Computed values

monoclinic SnZnS2 [Pm] | rVV10 (remark: without LO-TO splitting) | highest Γ-point phonon frequency: 298 cm⁻¹
tetragonal HfO2 [P4_2/nmc], biaxial ε_∥ = -2.4%, (100) plane | PET-MAD-S 1.6 (machine-learned potential) (remark: without LO-TO splitting) | highest Γ-point phonon frequency: 699 cm⁻¹ [experiment: unstrained HfO2 (P21/c): highest zone-centre phonon = 773 cm⁻¹ (Raman scattering)]
trigonal Ga2AlAsSb2 [P3m1], biaxial ε_∥ = +0.5%, (0001) plane | PBEsol (remark: without LO-TO splitting) | highest Γ-point phonon frequency: 350 cm⁻¹
orthorhombic Pb2ZrTiO6 [Pmm2], Pmm2 starting configuration | SevenNet-0 (machine-learned potential) (remark: without LO-TO splitting) | highest Γ-point phonon frequency: 714 cm⁻¹
orthorhombic Hf3W5N8 [Pmm2] | PET-OMat-S (machine-learned potential) (remark: without LO-TO splitting) | highest Γ-point phonon frequency: 643 cm⁻¹
delta-TiH2 | LDA (remark: without LO-TO splitting) | highest Γ-point phonon frequency: 1338 cm⁻¹
rhombohedral AlGaO3 [R3c], ε_biax = +2% in the (11-20) plane, all other strains zero | PBEsol (remark: without LO-TO splitting) | highest Γ-point phonon frequency: 666 cm⁻¹
orthorhombic In6P5As [C222] | PET-MAD-S 1.6 (machine-learned potential) (remark: without LO-TO splitting) | highest Γ-point phonon frequency: 324 cm⁻¹
orthorhombic ZnSb [Pbca] | PBEsol (remark: without LO-TO splitting) | highest Γ-point phonon frequency: 202 cm⁻¹ [experiment: highest zone-centre phonon = 195 cm⁻¹ (orthorhombic, single crystal, infrared reflectivity)]
tetragonal Cd2SiO4 [I4/mmm], in the Ca2SiO4 lattice | PBE (remark: without LO-TO splitting) | highest Γ-point phonon frequency: 688 cm⁻¹
rhombohedral InSbSe2Te [R3m] | PBE+D3(BJ) (remark: without LO-TO splitting) | highest Γ-point phonon frequency: 189 cm⁻¹
ZrGeSi2O8 [Pm] | MACE-MPA-0 (machine-learned potential) (remark: without LO-TO splitting) | highest Γ-point phonon frequency: 856 cm⁻¹
MoWS4, atomically thin sheet, ε_biax = +6% in plane | PBEsol (remark: without LO-TO splitting) | highest Γ-point phonon frequency: 426 cm⁻¹
orthorhombic SiWO5 [Pmma] | CHGNet 0.3.0 (machine-learned potential) (remark: without LO-TO splitting) | highest Γ-point phonon frequency: 980 cm⁻¹
GaBN2 [P3m1] | PET-OMAD-S (machine-learned potential) (remark: without LO-TO splitting) | highest Γ-point phonon frequency: 1028 cm⁻¹
monoclinic BaS2 [C2/c], biaxial ε_∥ = +2%, (001) plane | PBEsol (remark: without LO-TO splitting) | highest Γ-point phonon frequency: 456 cm⁻¹ [experiment: BaS2 (C2/c): highest zone-centre phonon = 474 cm⁻¹ (nanostructure, Raman)]